First-principles data

GFN1-xTB (tight binding) run on SnSi7 (space group P-4m2), -0.5% biaxial strain in the (001) plane (remark: doubtful: the gap is so narrow that the bands may be crossed or inverted) finished: calculated direct gap Eg,dir = 0.435 eV
r2SCAN+SOC run on KBeSb (space group P6₃/mmc, #194) finished: calculated direct gap Eg,dir = 1.348 eV
DFT-HSE06 run on BaAl₂Ge₂O₈ (space group P3̄, #147) finished: calculated direct gap Eg,dir = 6.046 eV
HSE06+D3(BJ) run on GaB₃N₂P₂ (space group Imm2, #44) finished: calculated direct gap Eg,dir = 1.917 eV
DD-RSH-CAM run on ZrPt₂S₂Se₄ (space group Cm, #8) finished: calculated direct gap Eg,dir = 1.373 eV
HISS run on LaHS₂ (space group P2₁/m, #11), -3% [100] uniaxial strain finished: calculated direct gap Eg,dir = 3.768 eV, strain-induced change in total energy = 4.138 meV per atom, uniaxial stress (+ tensile, − compressive) = -1.929 GPa
DFT-HSE06 run on ZrTiPt₂Si₂ (space group P4̄m2, #115), (001) biaxial strain, ε = -3% finished: calculated direct gap Eg,dir = 1.625 eV
GW (G0W0@PBEsol) run on CaSr₃S₄ (space group P4/mmm, #123) finished: calculated direct gap Eg,dir = 3.943 eV
DFT-HSE06 run on SrBi₂O₆ (space group P3̄1m, #162), (101̄0) biaxial strain, ε = +3% finished: calculated direct gap Eg,dir = 2.951 eV, strain-induced change in total energy = 10.93 meV per atom, average in-plane normal stress (+ tensile, − compressive) = 3.558 GPa
M06 run on barium hafnium sulfide (space group Cmmm, #65) finished: calculated direct gap Eg,dir = 2.529 eV
DFT-r2SCAN run on MgZnTe2 (space group Pmc21), -2.4% biaxial strain in the (100) plane finished: calculated direct gap Eg,dir = 2.060 eV
HSE06+D3(BJ) run on antimony mononitride (space group C2/m, #12) finished: calculated direct gap Eg,dir = 2.270 eV
DFT-HSE06 run on Rb₂LuScS₄ (space group P2/m, #10) finished: calculated direct gap Eg,dir = 2.965 eV
DFT-HSE06 run on KBa2ReO6 (space group Fm-3m) finished: calculated direct gap Eg,dir = 3.214 eV
HISS+SOC run on CdGa₄P₄Se (space group R3m, #160), applied [11̄00]–[112̄0] shear of +3.6% finished: calculated direct gap Eg,dir = 2.357 eV
DFT-HSE06 run on MgZrTiO₅ (space group Cmc2₁, #36), P = 4 GPa finished: calculated direct gap Eg,dir = 5.157 eV
sX-LDA run on ZrSi₂C₃ (space group Imm2, #44) finished: calculated direct gap Eg,dir = 0.763 eV
DFT (LDA) run on beta-cadmium diphosphide (space group P4₃2₁2, #96) finished: calculated direct gap Eg,dir = 1.500 eV; vs expt.: band gap = 2.02 eV (single crystal, 293 K)
DFT-HSE06 run on rutile-type silicon(IV) oxide, uniaxial strain ∥ [100]: -3%, transverse dimensions constant finished: calculated direct gap Eg,dir = 8.143 eV; vs expt.: unstrained SiO2 (P42/mnm): optical gap = 8.75 eV (single crystal, 290 K, optical absorption threshold)
HISS+SOC run on Ca₄GeTe₅ (space group I4, #79) finished: calculated direct gap Eg,dir = 2.812 eV
DFT-HSE06 run on KSbS2 (space group C2/c), +1.5% uniaxial strain along [010], other dimensions held finished: calculated direct gap Eg,dir = 2.368 eV; vs expt.: unstrained KSbS2 (C2/c): band gap = 1.67 eV (polycrystal, 300 K, database entry flagged as not calculated)
revM06 run on TeSe₂ (space group R3̄m, #166) (remark: doubtful) finished: calculated direct gap Eg,dir = 1.443 eV
DFT-HSE06 run on Mg₃CdSSeTe₂ (space group Cm, #8), P = 3 GPa finished: calculated direct gap Eg,dir = 2.504 eV
CAM-B3LYP run on zinc-blende indium monophosphide (space group F4̄3m, #216) finished: calculated direct gap Eg,dir = 3.750 eV; vs expt.: band gap = 1.35 eV (300 K)
DFT-HSE06 run on AlB4N4P (space group R3m) finished: calculated direct gap Eg,dir = 2.355 eV
DFT-HSE06 run on Na₂AgCl₃ (space group Immm, #71) finished: calculated direct gap Eg,dir = 4.578 eV
GLLB-SC run on HgGa₂S₂Se₂ (space group C2, #5) finished: calculated direct gap Eg,dir = 2.239 eV
DFT-HSE06 run on Mn₂GeSe₄ (space group Cmmm, #65), same cell size and shape as Mn₂SnSe₄ (remark: doubtful) finished: calculated direct gap Eg,dir = 0.943 eV
GLLB-SC run on K₂SrSnTe₄ (space group I4̄2m, #121), +1.5% [100] uniaxial strain finished: calculated direct gap Eg,dir = 2.030 eV
SCAN+rVV10 run on Bi3S3O2 (space group I4/mmm) finished: calculated direct gap Eg,dir = 0.492 eV
DSH run on NaH₂I (space group Pmmn, #59) finished: calculated direct gap Eg,dir = 7.184 eV
GW (G0W0@HSE06) run on NaLi3B2F10 (space group C2/m), +1% biaxial strain in the (001) plane, other dimensions held finished: calculated direct gap Eg,dir = 12.56 eV